First-principles data

KC2N2I [C2/m], +1% uniaxial strain along [010]
functional: mBEEF
remark: doubtful: differences from other cells or methods may come from unequal k-meshes, smearings or other settings
calculated Eg^dir: 5.376 eV

Cu4Hg2SnGeSe8 [Amm2], +0.75% shear strain between [010] and [100]
functional: r²SCANh
calculated Eg^dir: 0.297 eV

AlBrI2 [P-1], at 2 GPa
functional: SCAN0
calculated Eg^dir: 4.843 eV

C30H20 [P-1]
functional: HSE06+D3
calculated Eg^dir: 2.162 eV

RbTlZn2Sb2 [P-3m1]
functional: DFT-HSE06
calculated Eg^dir: 0.909 eV

PdSiSe3 [C2/m]
functional: r²SCAN+rVV10
calculated Eg^dir: 1.409 eV

C10H16O5 [P1]
functional: HSE06+D3(BJ)
calculated Eg^dir: 7.244 eV

CdGa4Sb4Se [R3m]
functional: DFT-HSE06
calculated Eg^dir: 0.774 eV

Te2SeSO8 [Cm], +1% uniaxial strain along [010], other dimensions held
functional: DFT-HSE06
calculated Eg^dir: 4.218 eV

CaZn2O3 [I-4m2]
functional: HSE06@PBE
calculated Eg^dir: 3.240 eV

PdTeO3 [P21/m], +2% biaxial strain in the (001) plane, other dimensions held
functional: DFT-HSE06
calculated Eg^dir: 2.574 eV
median optical transition energy E_med: 7.160 eV

Bi3SbTe6 [R-3m]
functional: DFT-HSE06
calculated Eg^dir: 0.691 eV

lead metastannate (PbSnO3) [R-3], on the lattice of CaSnO3
functional: DFT-HSE06
calculated Eg^dir: 3.215 eV
observed: unstrained PbSnO3 (Fd-3m): band gap = 2.8 eV (powder, UV-vis diffuse reflectance)

Zn4AlGaO7 [P63/mmc], -1.5% biaxial strain in the (0001) plane
functional: DFT-r2SCAN
calculated Eg^dir: 1.708 eV

chalcopyrite silver gallium ditelluride
functional: DFT (LDA)
calculated Eg^dir: 0.248 eV
observed: band gap = 1.32 eV (chalcopyrite, direct)

C6H18Si2S [C2/c]
functional: rVV10
calculated Eg^dir: 4.473 eV

LiCa2AgCl6 [R3], at 1.5 GPa
functional: DFT-HSE06
calculated Eg^dir: 5.375 eV
median optical transition energy E_med: 10.91 eV

hexagonal SrNiO3 [P63/mmc]
functional: AM05
calculated Eg^dir: 1.125 eV

tricesium hexafluoroscandate (Cs3ScF6) [Fm-3m], on the lattice of Cs3TbF6
functional: HSE06+SOC
calculated Eg^dir: 7.956 eV

Sr3MoS6 [P21/c]
functional: B3LYP
calculated Eg^dir: 1.095 eV

chromium(VI) fluoride (CrF6) [R-3], at 6 GPa
functional: DFT-HSE06
calculated Eg^dir: 3.020 eV

SnBr2I2 [C2/c], at 1.5 GPa
functional: HSE06+D3(BJ)
calculated Eg^dir: 2.880 eV

MgHg2ZnTe4 [Pmm2], -1% uniaxial strain along [001]
functional: DFT-HSE06
calculated Eg^dir: 1.144 eV
reciprocal of the direction-averaged inverse hole effective mass: 0.192 m₀
strain energy: 0.300 meV per atom
σ_uniaxial (tensile > 0): -0.273 GPa

C2Br3N [P21/c], at 1.5 GPa
functional: HSE06+D3(BJ)
calculated Eg^dir: 4.446 eV

La2ScInO6 [P21/c], at 3 GPa
functional: DFT-HSE06
calculated Eg^dir: 5.391 eV

palmierite-type barium orthovanadate, -2% biaxial strain in the (0001) plane
functional: evGW@r²SCAN
calculated Eg^dir: 7.411 eV
observed: unstrained Ba3V2O8 (R-3m): optical gap = 3.57 eV (powder, diffuse reflectance edge)

copper germanium telluride (Cu2GeTe3) [Cc]
functional: DFT-HSE06
remark: doubtful
calculated Eg^dir: 0.311 eV

Lu2AlNbO7 [Cm], -0.8% biaxial strain in the (001) plane
functional: vdW-DF-cx
calculated Eg^dir: 4.032 eV

KNCO [R3m]
functional: DFT (LDA)
calculated Eg^dir: 4.555 eV

SrGe2I6 [C2/m], -2% biaxial strain in the (001) plane
functional: evGW0@r²SCAN
calculated Eg^dir: 3.629 eV

elemental chlorine (Cl) [P21/c]
functional: HSE06+D3
remark: doubtful: it relaxed to a cell whose proportions differ from the given one's by over 8%
calculated Eg^dir: 4.447 eV

AgAlSiTe4 [I-4], +1.6% uniaxial strain along [001]
functional: DFT-HSE06
calculated Eg^dir: 2.441 eV
reciprocal of the direction-averaged inverse hole effective mass: 0.335 m₀
strain energy: 0.701 meV per atom
σ_uniaxial (tensile > 0): 0.462 GPa